Calculated properties

| Formula | Space group | System | experiment | Theory | Remark | Result |
|---|---|---|---|---|---|---|
| Sn2SSe2Te | P3m1, #156 | - | - | PBE+D3(BJ) | - | DOS near EF (about ±0.2 eV) 0.447 states/eV per atom |
| 6H-Ta2Ba4O9 | P63/m, #176 | (0001) plane strained biaxially by -1.2% | - | DFT-PBEsol | - | lowest optical-branch frequency at the BZ center (negative for an imaginary mode) 36.67 cm⁻¹ |
| Ga3InTe2Se2 | P3m1, #156 | - | - | PBE+D3(BJ) | - | lowest optical-branch frequency at the BZ center (negative for an imaginary mode) 21.33 cm⁻¹ |
| TiCu | P4/mmm | - | TiCu (P4/nmm): formation enthalpy -19.2 kJ/mol (powder, high-temperature calorimetry) | DFT (r2SCAN) | doubtful: it includes the strain energy of another functional's geometry | heat of formation -0.10 eV/atom |
| ZrSiO4 | F-43m | - | ZrSiO4 (I41/amd): volume 10.95 Å³/atom (diffraction) | MACE-MPA-0 (machine-learned potential) | - | volume per atom 24.1 A^3/atom |
| Sc2Ge2Te5 | P-3m1, #164 | (11-20) plane strained biaxially by -1% | - | r2SCAN+rVV10 | doubtful | harmonic mean of the directional hole effective masses 0.495 m_0 |
| NbTaO5 | C2/m, #12 | - | - | DFT (r2SCAN) | - | minimum distance from O to its nearest neighbors 1.885 Å; distance from oxygen to the furthest atom in its first coordination sphere 2.169 Å |
| aluminium nitride | P63/mmc, #194 | initially NiAs-type | AlN (hexagonal, P63mc): band gap 6.0 eV | GW (G0W0 from PBE) | - | computed Eg 6.22 eV |
| FeRuTi2O6 | R3, #146 | at p = 4.5 GPa | - | DFT (r2SCAN) | - | computed Eg 0.85 eV |
| TiTa8AlC6 | P-6m2 | -3% uniaxial strain along [11-20], other dimensions held | - | DFT-PBE | doubtful: the cells may differ in a second way, such as a distortion that only some of them made, so their differences needn't come from the stated change | DOS near EF (about ±0.4 eV) 0.427 states/eV per atom; spin polarisation in the vicinity of the Fermi level 4.05 %; highest spin moment of any atom 0.334 μB; elastic strain energy 16.04 meV per atom |
| copper chromium disulfide | R-3m, #166 | uniaxial strain ε = -3% along [0001] | unstrained CuCrS2 (R3m): volume 16.35 Å³/atom (diffraction) | MACE-MPA-0 (machine-learned potential) | - | volume per atom 18.6 A^3/atom |
| Ge2SbInTe5 | P3m1, #156 | P3m1 ordering, 20% unlike pairs | - | r2SCAN+rVV10 | - | volume per atom 29.4 A^3/atom |
| ZnCdTe2 | P-4m2, #115 | uniaxial strain ε = +0.8% along [001] | - | DFT-PBE | - | cell parameter a 4.497 Å; c-axis lattice parameter 6.491 Å; mass density 5.476 g cm⁻³; average nearest-neighbor distance ⟨dNN⟩ 2.737 Å; minimum distance from Zn to its nearest neighbors 2.700 Å; distance from zinc to the furthest atom in its first coordination sphere 2.700 Å |
| CoBaF4 | Cmc21, #36 | (001) plane strained biaxially by +1% | unstrained CoBaF4 (Cmc21): ordered moment 3.4 μB (for Co, 4.7 K) | DFT (r2SCAN) | - | highest spin moment of any atom 2.768 μB; elastic strain energy 0.602 meV per atom; mean in-plane normal stress in the tension-positive convention 0.892 GPa |
| SnSi6C7 | R3m, #160 | uniaxial strain ε = +3% along [1-100] | - | PET-OMat-S (machine-learned potential) | - | elastic strain energy 11.88 meV per atom; uniaxial tensile stress (negative in compression) 11.12 GPa |
| Ca2Si2AsP2Cl3 | Cm, #8 | at the lattice parameters of Ca2Si2AsP2Br3 | - | DFT-PBEsol | doubtful: the result may have an error that comes from the set-up or the analysis | Cl-site bond distance averaged over the first neighbor shell 2.788 Å |